| Compound | Space group | System | lab value | Method | Remark | Result |
|---|---|---|---|---|---|---|
| WPtNi | P4/nmm | - | - | PET-OMat-S (machine-learned potential) | - | bulk modulus B 232 GPa |
| Cs2KMoBrF5 | I4mm | - | - | HSEsol | - | polycrystalline shear wave velocity 1.444 km/s; Debye temperature from elastic constants 168.5 K |
| Fe₂O₃ | #167 | - | formation enthalpy -822.2 kJ/mol (trigonal, 293 K) | HSE06 | - | formation energy per atom -1.3 eV atom⁻¹ |
| ZrAg₄Te₃S | #8 | - | - | HSE06 | - | computed min. direct gap 2.473 eV |
| Ge7Si3 | R3m | +2.4% biaxial strain in the (11-20) plane, other dimensions held | - | GFN1-xTB (tight binding) | - | elastic strain energy 13.43 meV/atom; mean in-plane stress (negative in compression) 3.524 GPa |
| MgSrBaB₂S₆ | #8 | +2% (100) biaxial strain | - | r2SCAN+D3(BJ)-ATM | - | relative permittivity ε_r (electronic contribution, averaged over directions) 4.614; polarization-averaged long-wavelength refractive index 2.148 |
| BiBaAsO₆ | #149 | - | - | r2SCAN | without LO-TO splitting | ω_max(Γ) 658 cm⁻¹ |
| IrTiSr | #129 | - | - | r2SCAN | - | c-axis resistivity–mean free path product 64.36 10⁻¹⁶ Ω m² |
| Ni3Sb | P63/mmc | - | Ni3Sb (Pmmn): volume 13.02 Å³/atom (diffraction) | HSE06 | - | atomic volume 12 Å^3/atom |
| NbSO | #6 | - | - | r2SCAN+D3(BJ) | doubtful: the cell and its end members may not have kept one structure | E_mix (ref. NbO₂ and NbS₂, both R3m) 10.09 meV/atom |
| Pb₂La₂SO₃Cl₂ | #6 | - | - | HSE06 | - | formation energy per atom -2.1 eV atom⁻¹ |
| delafossite AgAlO2 | R-3m | +1.6% biaxial strain in the (10-10) plane | - | r2SCAN+D4 | - | lowest Γ-point phonon frequency excluding acoustic modes (imaginary reported as negative) 96.81 cm⁻¹; relative permittivity ε_r (electronic contribution, averaged over directions) 5.362; polarization-averaged long-wavelength refractive index 2.316 |
| Al₂IrMo₅ | #115 | - | - | HSE06 | - | mean density of states in a window of roughly ±0.2 eV centred on E_F 0.483 states/eV per atom |
| antifluorite K₂Se | - | - | - | PET-OMAD-S (machine-learned potential) | - | bulk modulus B 16 GPa |
| Ga₃Zn₃Hf | #166 | - | - | r2SCAN | - | ρ 7.824 g/cm³; mean nearest-neighbor separation 2.749 angstrom; a-axis length 5.498 angstrom; c-axis length 14.20 angstrom; average of the 12 shortest interatomic distances from the Hf site 2.799 angstrom |
| AlGa₅P₄As₂ | #156 | [112̄0] axis strained uniaxially by -2% | - | GFN1-xTB (tight binding) | - | atomic volume 24 Å^3/atom |